Formula; Symmetry; Case; Theory; Remark; Result; lab value
GeSiN2O; Cm; (010) surface, 6.0 Å film; DFT-PBE; -; "average nearest-neighbour interatomic distance 1.701 Å; slab thickness d between the centres of the outermost atoms 5.669 Å; shortest interatomic contact 1.640 Å"; -
Sn₃PbO₈; Cmmm; -; DFT-PBEsol; doubtful: the gap is so narrow that the bands may be crossed or inverted; calculated direct band gap 0.123 eV; -
InScO₃(0001) surface; R3̄; film thickness 19.1 Å; SevenNet-l3i5 (machine-learned potential); -; surface energy γ 0.99 J/m2; -
L12 Fe₃Ge(111) surface; -; film thickness 10.5 Å; WC; -; magnetic moment 1.67 Bohr magnetons per atom; -
TiSc₃N₄; Pm3̄m; neutral antisite titanium on the scandium sublattice, 32-atom simulation cell; DFT-PBE; -; electronic density of states near the Fermi level (within about 0.4 eV) 0.202 states/eV per atom; -
ordered Ge₀.₇₅Si₀.₂₅O₂; C2; neutral oxygen vacancy (site 3 of 4), 24-site supercell, all Δμ = 0 relative to the elemental phases; DFT (r2SCAN); -; E_form 4.23 eV; -
rhombohedral GeSe; R3m; (11-20) surface, 3.9 Å film; HSE06@PBE; -; valence band maximum below the vacuum level 5.13 eV; GeSe (orthorhombic layered, Pnma): ionisation energy = 5.48 eV (XPS)
TiVC2; P4/mmm; -; DFT-PBEsol; -; "single-crystal elastic constant C13 127.4 GPa; single-crystal elastic constant C33 638.4 GPa; single-crystal elastic constant C44 193.0 GPa; Poisson's ratio νH in the Hill approximation 0.209; polycrystalline longitudinal sound velocity 10.28 km/s; transverse acoustic velocity vT in polycrystalline form 6.232 km/s"; -
wurtzite MgTe; P63mc; (11-20) surface, 9.2 Å film; DFT (r2SCAN); -; "average nearest-neighbour interatomic distance 2.740 Å; slab thickness d between the centres of the outermost atoms 7.242 Å; shortest interatomic contact 2.716 Å"; -
SnGa₃(010) surface; Cm; film thickness 10.5 Å; PBE+D3(BJ); -; calculated Eg 0.00 eV; -
B1 lead telluride(001) surface; -; film thickness 16.1 Å; DFT (LDA); -; E_vac − E_CBM 4.07 eV; PbTe (Fm-3m): electron affinity = 4.7 eV
ordered Sn₀.₅Si₀.₅C; P6₃mc; -; DFT-PBE; -; "lattice parameter a 3.342 Å; c-axis lattice parameter 11.04 Å"; -
ordered PbS₀.₅Se₀.₅; R3̄m; neutral native sulfur interstitial, 28-atom simulation cell; HSEsol; -; "calculated width of the largest electronic gap close to EF 0.574 eV; calculated occupied-unoccupied gap 0.574 eV"; undoped PbS0.5Se0.5 (alloy, Fm-3m): band gap = 0.33 eV (300 K)
MoW₂; C2/m; -; DFT-PBE; -; "lattice parameter a 10.05 Å; cell parameter along the b axis 3.174 Å; c-axis lattice parameter 6.345 Å; density ρ 16.04 g/cm^3; average nearest-neighbour interatomic distance 2.748 Å; conventional unit cell angle β 108.4 deg"; -
ordered AlAs₀.₁₂₅P₀.₈₇₅; P3m1; -; DFT-PBEsol; -; volume 20.8 Å^3/atom; -
Si₂CGe; P3m1; neutral lithium interstitial, 32-atom simulation cell; DFT-PBE; -; electronic density of states near the Fermi level (within about 0.4 eV) 0.190 states/eV per atom; -
ordered Ga₀.₅Al₀.₅Sb₀.₂₅As₀.₇₅; Pm; -; PET-OMAD-S (machine-learned potential); -; enthalpy of formation -0.29 eV atom⁻¹; -
PbBr2; Pnma; sheet, 2 layers; DFT (LDA); doubtful; hole conductivity effective mass (directional harmonic mean) 1.264 m_e; -
Sn₄Pb; I4̄m2; -; PET-MAD-S 1.6 (machine-learned potential); -; single-crystal elastic constant C44 21.77 GPa; -
rutile germanium dioxide(100) surface; P4₂/mnm; film thickness 11.0 Å; HSE06@PBE; -; E_vac − E_CBM 5.78 eV; -
Sr₂OI₂; Ibam; -; MACE-MPA-0 (machine-learned potential); -; volume 32.9 Å^3/atom; volume = 31.09 Å³/atom (173 K, diffraction)
C54-titanium disilicide(001) surface; -; film thickness 6.4 Å; DFT-PBEsol; -; electronic density of states near the Fermi level (within about 0.2 eV) 0.922 states/eV per atom; -
Zn₂CdSe₃; P3m1; substitutional chlorine on the selenium site (next to 3 Cd and 1 Zn), substitution level 1/12; DFT (LDA); -; "lattice parameter a 4.029 Å; c-axis lattice parameter 10.11 Å; mean distance between the dopant and its 4 nearest neighbours 2.616 Å; relative change in volume per atom 0.867 %"; -
GaTlCo₄Mn₂; R3̄m; substitutional iron on the manganese site, substitution level 1/8; DFT (r2SCAN); -; "total magnetization of the cell 44.38 μB; largest single-site spin moment (m_max) 3.267 μB"; -
Al₄ZnPd; R3̄m; neutral antisite zinc on the palladium sublattice, 24-site supercell, all Δμ = 0 relative to the elemental phases; WC; doubtful: it includes the strain energy of another functional's geometry; E_form 2.00 eV; -
alumotantite (aluminum tantalate); -; (010) slab, film thickness 5.6 Å; DFT (r2SCAN); -; E_vac − E_CBM 2.79 eV; -
ordered TiGa₀.₅Al₀.₅(110) surface; Pmmm; film thickness 6.9 Å; PBEsol+SOC; -; workfunction 4.37 eV; -
fergusonite yttrium niobate(010) surface; -; film thickness 10.9 Å; DFT-PBE; -; E_vac − E_CBM 3.66 eV; -
InGaZnO4; R3m; -; DFT (LDA); -; calculated Eg 1.34 eV; InGaZnO4 (R-3m): band gap = 3.5 eV (single crystal)
monoclinic cobalt monogermanide; -; -; DFT (r2SCAN); doubtful: it includes the strain energy of another functional's geometry; enthalpy of formation -0.05 eV atom⁻¹; -
ordered Ga₀.₅Al₀.₅P; P1; neutral gallium vacancy (site 2 of 2), 32-atom simulation cell; hybrid DFT (HSE06); doubtful; total magnetization of the cell 3 μB; -
titanium orthosilicate(100) surface; Cmmm; film thickness 12.6 Å; DFT-PBE; -; valence band maximum below the vacuum level 7.56 eV; -